Calculated properties

formula & space group & system & method & remark & result & experiment \\
\hline
Al$_{3}$CoMn$_{2}$ & P4/mmm, #123 & neutral Mn-on-Al antisite defect (MnAl) (12-fold site), 24-atom supercell, referenced to the pure elements & r2SCAN & - & formation energy 1.05 eV & - \\
BeCs$_{2}$O$_{2}$ & C2/m, #12 & - & MACE-MPA-0 (machine-learned potential) & without LO-TO splitting & highest zone-center phonon 1063 cm⁻¹ & - \\
Ti3Ga2 & C2/m & - & N12 & - & density of states within about 0.4 eV of the Fermi level 0.995 states/eV per atom; largest spin moment on one atom 0.000 μB & - \\
Zn$_{3}$HgSe$_{4}$ & P3m1, #156 & Ag at the Hg position (AgHg), 1 of 4 replaced & optPBE-vdW & doubtful: it includes the strain energy of another functional's geometry & substitution energy 0.26 eV & - \\
IrTa & Pmma, #51 & (001) slab, d$_{slab}$ = 14.4 Å & HSE06 & doubtful: it includes the strain energy of another functional's geometry & surface energy 2.61 J/m² & - \\
KAs$_{4}$O$_{6}$Br & P6/mmm, #191 & Sn at the As position (SnAs), 1 of 12 replaced & HSE06 & - & computed widest gap near the Fermi level 2.107 eV; computed gap between filled and empty levels 1.343 eV; net spin moment of the cell 1 μB; largest spin moment on one atom 0.371 μB & - \\
HfGeO$_{4}$ & P2$_{1}$/c, #14 & - & r2SCAN & - & volume 10.8 Å³ per atom & HfGeO4 (I41/a): volume 10.34 Å³/atom (diffraction) \\
CuCoNiO4 & Imma & Cl substituting for O (next to 1 Co, 1 Cu and 2 Ni), 1 in 16 & vdW-DF-cx & - & net spin moment of the cell 0.998 μB; largest spin moment on one atom 0.571 μB & - \\
SnSTe & I4$_{1}$md, #109 & I at the Te position (ITe), 1 of 8 replaced & PBEsol+D3(BJ) & - & density of states within about 0.4 eV of the Fermi level 0.329 states/eV per atom & - \\
ZrHf$_{3}$N & Pm$\bar{3}$m, #221 & - & PBEsol & - & volume 17.8 Å³ per atom & - \\
AuPd$_{3}$Te$_{8}$ & C2/m, #12 & As at the Au position (AsAu), 1 of 4 replaced & PBEsol & - & density of states within about 0.4 eV of the Fermi level 0.477 states/eV per atom & - \\
IrPtGe2 & P21/m & (010) surface, 3.7 Å film & r2SCAN+SOC & doubtful: it includes the strain energy of another functional's geometry & surface energy 1.10 J/m² & - \\